Calculations on gadolinium aluminum oxide (GdAlO3) [R-3c, #167] with MACE-MPA-0+D3(BJ) (machine-learned potential) yield a volume of 10.3 Å³ per atom. In experiments on GdAlO3 (Pnma), the volume is 10.38 Å³/atom (295 K, diffraction). Calculations on NiCu2Al intermetallic [F-43m, #216] (at 6 GPa) with GGA-PBEsol yield a volume of 11.2 Å³ per atom. Calculations on ordered Ta2.5Nb0.5Sb [P-4m2, #115] (-1% (001) biaxial strain) with r²SCAN yield a volume of 18.1 Å³ per atom. With GFN1-xTB (tight binding), we obtain for molybdenum rhenium sulfide (Mo3ReS8) [Imm2, #44] (+1% (001) biaxial strain) (remark: doubtful: it relaxed to a cell whose proportions differ from the given one's by over 8%) a volume of 18.0 Å³ per atom. With r²SCAN, we obtain for hexagonal La2O3 [P-3m1] a volume of 16.4 Å³ per atom. When La2O3 (Ia-3) is measured, the volume is 18.62 Å³/atom (diffraction). With PET-OMat-S (machine-learned potential), we obtain for gallium antimonide (GaSb) a volume of 30.0 Å³ per atom. Calculations on hcp Zn [P63/mmc, #194] with GGA-PBEsol yield a volume of 14.1 Å³ per atom. Experiment gives it a volume of 15.21 Å³/atom (diffraction). With GGA-PBEsol, we obtain for pyrochlore Ca2Nb2O7 (-0.5% (110) biaxial strain) a volume of 12.7 Å³ per atom. When unstrained Ca2Nb2O7 (Fd-3m) is measured, the volume is 12.56 Å³/atom (diffraction). Calculations on barium zinc oxide (BaZnO2) [P3121, #152] with vdW-DF2 yield a volume of 18.4 Å³ per atom. Measurements on it find a volume of 16.84 Å³/atom (diffraction). With LDA, we obtain for CuZr [Pm-3m] (+3% biaxial strain in the (111) plane) a volume of 16.8 Å³ per atom. With GGA-PBE, we obtain for Au2BiAsO8 [C2] a volume of 17.3 Å³ per atom. With PET-MAD-S 1.6+D3(BJ) (machine-learned potential), we obtain for InGaPSb [Pmm2] a volume of 26.6 Å³ per atom. Calculations on GeHf2O6 [C2] (+1.2% biaxial strain in the (100) plane) with SevenNet-l3i5 (machine-learned potential) yield a volume of 21.6 Å³ per atom. With rev-vdW-DF2, we obtain for HgGe2SnTe5 [P3m1, #156] a volume of 28.7 Å³ per atom. Calculations on tin oxide (SnO2) [P1, #1] with GGA-PBEsol yield a volume of 26.9 Å³ per atom. Measurements on SnO2 (P42/mnm) find a volume of 11.91 Å³/atom (diffraction). Calculations on CsCl-type CsI with PET-OMat-S (machine-learned potential) yield a volume of 51.1 Å³ per atom. In experiments on CsI (Pm-3m), the volume is 47.62 Å³/atom (diffraction). Calculations on GeSi3C3Sn [C2] with SCAN yield a volume of 13.8 Å³ per atom. With GGA-PBEsol, we obtain for magnesium osmium hydride (Mg2OsH6) [Fm-3m, #225] (+2% (111) biaxial strain) a volume of 8.3 Å³ per atom. With SevenNet-0 (machine-learned potential), we obtain for YSc2B2N5 [Immm] a volume of 10.7 Å³ per atom. With PET-MAD-S 1.6 (machine-learned potential), we obtain for Hf5Ga3 intermetallic [P63/mcm, #193] (-1.2% (0001) biaxial strain) a volume of 19.2 Å³ per atom. As measured, unstrained Hf5Ga3 (P63/mcm) has a volume of 19.48 Å³/atom (diffraction). Calculations on Ba2InCrO5 [Ima2] with PBE+U yield a volume of 16.7 Å³ per atom. With GGA-PBE, we obtain for tantalum oxide (Ta2O5) [Pmmn, #59] a volume of 13.8 Å³ per atom. Experimentally, Ta2O5 (Pmmm) has a volume of 12.73 Å³/atom (diffraction). Calculations on rock-salt YSb [Fm-3m, #225] (at 4 GPa) with LAK yield a volume of 29.3 Å³ per atom. As measured, YSb (Fm-3m) at ambient pressure has a volume of 29.28 Å³/atom (diffraction). Calculations on ordered W0.5Mo0.5O3 [P21/m, #11] (under uniaxial strain of -0.8% in the [010] direction) with rev-vdW-DF2 yield a volume of 12.8 Å³ per atom. Calculations on ordered MgS0.5Se0.5 [P-4m2, #115] (under uniaxial strain of +0.8% in the [001] direction) with SevenNet-l3i5 (machine-learned potential) yield a volume of 25.0 Å³ per atom. Calculations on PtIr3GeSi3 [Pm] (+0.8% uniaxial strain along [010]) with MACE-MPA-0 (machine-learned potential) yield a volume of 15.1 Å³ per atom. Calculations on ordered Ga0.25Al0.75N [Cm, #8] with SCAN yield a volume of 10.6 Å³ per atom. With GGA-PBEsol, we obtain for magnesium zinc oxide (Mg2ZnO3) [Pmmm, #47] a volume of 9.5 Å³ per atom. Calculations on Bi4O4TeSe [Cmmm] (-1% uniaxial strain along [010]) with GGA-PBEsol yield a volume of 19.0 Å³ per atom. With Tersoff (force field), we obtain for wurtzite ZnO [P63mc] (-0.75% biaxial strain in the (0001) plane) a volume of 11.7 Å³ per atom. In the lab, unstrained ZnO (P63mc) shows a volume of 11.90 Å³/atom (298 K, diffraction). Calculations on GeSi3 [P-4m2] with GGA-PBE yield a volume of 21.1 Å³ per atom. Calculations on ordered Ge0.375Si0.625 [Amm2, #38] (-1% (100) biaxial strain) with Tersoff (force field) yield a volume of 20.7 Å³ per atom.